DFT results

β-CsCoO2 by r2SCAN+rVV10 → calculated least direct gap 0.50 eV
hexagonal Be2 Fe9 Ga2 Nb5 [P-6m2] by r2SCAN → formation energy -0.12 eV per atom
MnFe2O4 [Imma] by r2SCAN+U → density 4.94 g/cm³; vs measured: MnFe2O4 (spinel, Fd-3m): density = 5 g/cm³ (X-ray density)
tetragonal Cu1 Ni2 O3 [I4/mmm] by r2SCAN → formation energy -0.95 eV per atom
cubic C1 F8 Ge1 [F-43m] by r2SCAN+D4 → magnetic moment 0.00 μB per atom
Li3Ni2RuO6 [C2/m] by r2SCAN+U → volume 9.0 Å³ per atom
triclinic Fe1 Mg1 Mo2 O8 [P1] by r2SCAN+U → calculated band gap 1.38 eV
orthorhombic Co1 Na2 O3 [Cmc2_1] by r2SCAN+rVV10 → volume 13.8 Å³ per atom
BPS3 [P213] by r2SCAN → magnetic moment 0.00 μB per atom
tetragonal La1 Sn1 Zr1 [I4/mmm] by r2SCAN → volume 29.4 Å³ per atom
rhombohedral Ca1 Cl6 Mn1 [R3] by r2SCAN+U → density 2.37 g/cm³, energy above competing phases 33 meV/atom
B-type Sc2O3 [C2/m] by r2SCAN → volume 11.1 Å³ per atom; vs measured: Sc2O3 (Ia-3): volume = 11.92 Å³/atom (diffraction)